Simulation summary

Calculations on RuCoNi2Ge4 (Pm) with MACE-MPA-0 (machine-learned potential) yield an incompressibility of 138 GPa. With DFT (PBE), we obtain for KLaZrTiO6 (P2/m) (at p = 3 GPa) a volume of 13.0 Å³/atom. Calculations on ordered In0.5Ga0.5P (P3m1) (+2% axial strain in the [0001] direction) with DFT (PBEsol) yield a calculated Eg (direct) of 0.526 eV. As measured, unstrained In0.5Ga0.5P (alloy, F-43m) has a band gap of 1.98 eV. Calculations on Sc2OSeTe (R3m) with MACE-MPA-0 (machine-learned potential) yield a volume of 19.9 Å³/atom. Calculations on ZrSiO4 (Cmmm) with DFT (PBE) (remark: without LO-TO splitting) yield a highest optical phonon frequency at Γ of 813 cm^-1. Measurements on ZrSiO4 (zircon, tetragonal, I41/amd) find a highest zone-centre phonon of 1008 cm⁻¹ (Raman spectroscopy). Calculations on ZrTi2N3 (P-3m1) (+0.75% uniaxial strain along [0001]) with rev-vdW-DF2 yield a volume of 10.4 Å³/atom. Calculations on WMn (Pm-3m) with r2SCAN meta-GGA (remark: not the ground state; doubtful: it includes the strain energy of another functional's geometry) yield an E_f of 0.30 eV/atom. With PET-MAD-S 1.6+D3(BJ) (machine-learned potential), we obtain for ZrS2 (P-3m1) (remark: without LO-TO splitting) a highest optical phonon frequency at Γ of 324 cm^-1. As measured, it has a highest zone-centre phonon of 335 cm⁻¹ (Raman at room temperature).